Formula & Symmetry & System & Functional & Remark & Maximum zone-center phonon frequency (no LO-TO splitting) [cm⁻¹] & expt. \\
\hline
kotulskite (PdTe) & P63/mmc & +0.5% biaxial strain in the (0001) plane & N12 & without LO-TO splitting & 190 & - \\
WSnBaO₆ & P312 & - & CHGNet 0.3.0+D3(BJ) (machine-learned potential) & without LO-TO splitting & 667 & - \\
tetragonal SrTiO$_{3}$ & I4/mcm, #140 & sheared by +1.2% between the [110] and [001] axes & PET-MAD-S 1.6 (machine-learned potential) & without LO-TO splitting & 813 & unstrained SrTiO3 (cubic perovskite, Pm-3m): highest zone-centre phonon 546 cm⁻¹ (earlier experimental reports) \\
RhPt2Zn & Cmmm & - & LDA & without LO-TO splitting & 240 & - \\
rhombohedral CdZn$_{4}$S$_{3}$Te$_{2}$ & R3m, #160 & under 1 GPa & HSE12s & without LO-TO splitting & 340 & - \\
rhombohedral SnGeSb$_{2}$Se$_{5}$ & R3m, #160 & - & rVV10 & without LO-TO splitting & 192 & - \\
tetragonal Pt$_{2}$Si & - & under uniaxial strain of +2% in the [001] direction, other dimensions fixed & PBEsol & without LO-TO splitting & 326 & - \\
hexagonal TaNi$_{5}$ & P$\bar{6}$2m, #189 & - & MACE-MPA-0 (machine-learned potential) & without LO-TO splitting & 257 & - \\
rock-salt PbSe & Fm$\bar{3}$m, #225 & sheared by +4.5% between the [110] and [001] axes & LDA & without LO-TO splitting & 71 & unstrained PbSe (Fm-3m): zone-centre TO phonon 44 cm⁻¹ (300 K) \\
TaPt & Cmcm & +3% biaxial strain in the (010) plane & r2SCAN & without LO-TO splitting & 164 & - \\
FrK3Br4 & Cmmm & on the lattice of FrK3Cl4 & HISS+SOC & without LO-TO splitting & 166 & - \\
tetragonal BaScGeF & P4/nmm, #129 & - & PBEsol & without LO-TO splitting & 250 & - \\
orthorhombic Cd$_{2}$AlPN$_{4}$ & Pmn2$_{1}$, #31 & - & PET-OMat-S (machine-learned potential) & without LO-TO splitting & 918 & - \\
MgMoNi₂C & P4/mmm & lattice parameters set to MgFeNi₂C values & PET-OMat-S (machine-learned potential) & without LO-TO splitting & 978 & - \\
infinite-layer CaCuO$_{2}$ & - & +2% isotropic strain within the (100) plane & HSE06 & without LO-TO splitting & 636 & CaCuO2 (infinite-layer, P4/mmm): highest zone-centre phonon 573 cm⁻¹ (film, 300 K, infrared reflectivity) \\
Bi₂Sb₂SSeTe₄ & Cm & +2% strain along the [001] axis, no transverse cell relaxation & rVV10 & without LO-TO splitting & 192 & - \\